Calculated properties

r2SCAN, at 300 K with vibrations predicts that Ruddlesden–Popper Ba3Zr2O7 has a volume at 300 K with vibrations by r2SCAN of 16.26 Å³ per atom.

r2SCAN, at 300 K with vibrations gives L12 triiron aluminide (Pm-3m) a volume at 300 K with vibrations by r2SCAN of 12.23 Å³ per atom.

r2SCAN, at 300 K with vibrations gives Ba2LaMn3O7 (Pmmm) a volume at 300 K with vibrations by r2SCAN of 14.46 Å³ per atom.

r2SCAN+rVV10, at 300 K with vibrations predicts that La3MgO (Pm-3m) has a volume at 300 K with vibrations by r2SCAN of 26.82 Å³ per atom.

r2SCAN, at 300 K with vibrations gives clinoenstatite-type magnesium metagermanate a volume at 300 K with vibrations by r2SCAN of 11.01 Å³ per atom. Experimentally, it has a volume of 10.88 Å³/atom (293 K, diffraction).

r2SCAN, at 300 K with vibrations predicts that Co3Al2B2 (Cmmm) has a volume at 300 K with vibrations by r2SCAN of 9.78 Å³ per atom.

r2SCAN, at 300 K with vibrations gives B3 beryllium telluride a volume at 300 K with vibrations by r2SCAN of 22.93 Å³ per atom.

r2SCAN, at 300 K with vibrations gives beta-Ca2SiO4 (P21/c) a volume at 300 K with vibrations by r2SCAN of 12.45 Å³ per atom. Experimentally, Ca2SiO4 (P21/c) has a volume of 12.37 Å³/atom (diffraction).

r2SCAN, at 300 K with vibrations gives Pd5Al6 (P-3m1) a volume at 300 K with vibrations by r2SCAN of 15.21 Å³ per atom.

r2SCAN+rVV10, at 300 K with vibrations predicts that rock salt tin telluride has a volume at 300 K with vibrations by r2SCAN of 32.40 Å³ per atom. Measurements on SnTe (Fm-3m) find a volume of 31.11 Å³/atom (diffraction).

r2SCAN, at 300 K with vibrations gives PtZn3 (I4/mmm) a volume at 300 K with vibrations by r2SCAN of 14.14 Å³ per atom.

r2SCAN, at 300 K with vibrations predicts that alpha-Al4SiC4 has a volume at 300 K with vibrations by r2SCAN of 11.32 Å³ per atom. As measured, it has a volume of 11.20 Å³/atom (298 K, diffraction).

r2SCAN, at 300 K with vibrations gives Cs2Li2GeO4 (P-1) a volume at 300 K with vibrations by r2SCAN of 17.10 Å³ per atom. Measurements on it find a volume of 16.72 Å³/atom (diffraction).

r2SCAN, at 300 K with vibrations gives FeCuAl (P4/nmm) a volume at 300 K with vibrations by r2SCAN of 12.50 Å³ per atom.

r2SCAN, at 300 K with vibrations gives Rb2Li2GeO4 (P-1) a volume at 300 K with vibrations by r2SCAN of 15.38 Å³ per atom.

r2SCAN, at 300 K with vibrations predicts that MnFeSi2 (P21) has a volume at 300 K with vibrations by r2SCAN of 11.50 Å³ per atom.

r2SCAN+rVV10, at 300 K with vibrations predicts that InAl2As3 (Cc) has a volume at 300 K with vibrations by r2SCAN of 24.47 Å³ per atom.

r2SCAN, at 300 K with vibrations predicts that CrGeO4 (Cmmm) has a volume at 300 K with vibrations by r2SCAN of 9.52 Å³ per atom.

r2SCAN, at 300 K with vibrations gives Gd6C3Cl5 (C2/m) a volume at 300 K with vibrations by r2SCAN of 22.41 Å³ per atom. Measurements on it find a volume of 22.19 Å³/atom (diffraction).

r2SCAN, at 300 K with vibrations gives InTi3N2 (P63/mmc) a volume at 300 K with vibrations by r2SCAN of 12.81 Å³ per atom.

r2SCAN+rVV10, at 300 K with vibrations gives Ge8Te7S (R3m) a volume at 300 K with vibrations by r2SCAN of 26.88 Å³ per atom.

r2SCAN, at 300 K with vibrations predicts that LuMoO4 (P-1) has a volume at 300 K with vibrations by r2SCAN of 12.60 Å³ per atom.

r2SCAN, at 300 K with vibrations gives Ga2Ti2O7 (P-1) a volume at 300 K with vibrations by r2SCAN of 10.27 Å³ per atom.

r2SCAN, at 300 K with vibrations gives MgTi3N4 (Cmmm) a volume at 300 K with vibrations by r2SCAN of 9.66 Å³ per atom.